PBE0 predicts that Hf2SnSiO8 (space group P-1) has a calculated band gap of 5.48 eV.
PBE gives In3Al2P5 (space group Imm2) a calculated band gap of 1.18 eV. In experiments on In3Al2P5 (alloy, P63mc), the band gap is 2.23 eV (nanostructure, 300 K, photoluminescence).
HSE06 predicts that the orthorhombic BiSbSe₃ (100) surface (space group Pnma) (11.6 Å thick film) has a calculated band gap of 1.50 eV.
HSE06@PBE gives a 2D slab of hexagonal PbI₂ (space group P6₃mc) (1-layer slab) a calculated band gap of 3.26 eV. In experiments on bulk PbI2 (4-layer polytype, P63mc), the band gap is 2.56 eV (4.2 K).
HSE06@PBE predicts that the rhombohedral ordered Al₀.₅In₀.₅N (11-20) surface (space group R3m) (9.9 Å thick film) has a calculated band gap of 1.96 eV. In experiments on Al0.5In0.5N (alloy, wurtzite, P63mc), the optical gap is 2.56 eV (film, sputtered on sapphire, degenerate n-type 10^20-10^21 cm-3, Burstein-Moss shifted).
PBE predicts that a slab model of the (100) surface of ordered Sn₀.₅Si₀.₅ (t ≈ 11 Å, outermost Si atoms replaced with Ge) has a calculated band gap of 0.00 eV.
r2SCAN gives the orthorhombic SiWO₄ (100) surface (space group Cmmm) (9.5 Å thick film) a calculated band gap of 0.00 eV.
PBE gives a sheet of As4Se3S3 a calculated band gap of 1.96 eV.
PW91 gives monoclinic ordered Si₁.₅Ge₀.₅C (space group C2) a calculated band gap of 0.00 eV.
HSE06 predicts that the marcasite-type RuSb₂ (100) surface (12.0 Å thick film) (remark: doubtful: the step to a band edge, which was taken from another method's bands, may not hold here) has a calculated band gap of 0.00 eV. As measured, bulk RuSb2 (Pnnm) has a band gap of 0.3 eV (powder, 300 K, thermal activation of conductivity).
PBE0@PBE predicts that the cubic MgO (110) surface (space group Fm-3m) (13.4 Å thick film) has a calculated band gap of 4.45 eV. In the lab, bulk MgO (Fm-3m) shows a band gap of 7.8 eV.
GFN1-xTB (tight binding) predicts that a 2D slab of WS₂ has a calculated band gap of 2.16 eV.
PBE+D3(BJ) gives Zr2TiSnN4Cl4 (space group Fmm2) a calculated band gap of 1.32 eV.
HSE06@PBE predicts that rhombohedral InGaS₃ (space group R32) has a calculated band gap of 0.99 eV. In experiments on InGaS3 (P61), the band gap is 2.73 eV (imaging spectroscopic ellipsometry).
r2SCAN gives trigonal Mn₃Ni₆InGa₂ (space group P-3m1) a calculated band gap of 0.00 eV.
vdW-DF-cx predicts that the orthorhombic VMo₄ (010) surface (space group Fmmm) (8.9 Å thick film) has a calculated band gap of 0.00 eV.
HSE06+D3(BJ) gives tetragonal Na₂PdI₂Br₄ (space group I4/mmm) (remark: doubtful: the k-points may have missed a band edge, or a crossing of bands) a calculated band gap of 1.10 eV.
r2SCAN predicts that monoclinic V₂MoO₈ (space group P2) has a calculated band gap of 1.11 eV.
HSE06 predicts that the rhombohedral ordered Mg₀.₅Zn₀.₅O (11-20) surface (space group R3m) (8.1 Å thick film) has a calculated band gap of 3.56 eV. In experiments on Mg0.5Zn0.5O (alloy), the band gap is 4.5 eV (film).
revPBE predicts that a slab model of the (0001) surface of AuAg₃ (thickness ≈ 7 Å) has a calculated band gap of 0.00 eV.
AM05 gives PdNiGe2 (space group P21/m) a calculated band gap of 0.00 eV.
PBE gives the cubic LiCrRu₂ (110) surface (space group Fm-3m) (10.3 Å thick film) (remark: doubtful) a calculated band gap of 0.00 eV.
WC predicts that a slab model of the (001) surface of GaAl₂ (t_film ≈ 9 Å, surface ∥ parent {111}_cubic) has a calculated band gap of 0.00 eV.
HSE06 gives the (001) surface of CaMoO4 (space group I41/a) (11.1 Å film) a calculated band gap of 4.81 eV. In the lab, bulk CaMoO4 (I41/a) shows a band gap of 3.87 eV (powder, optical band gap).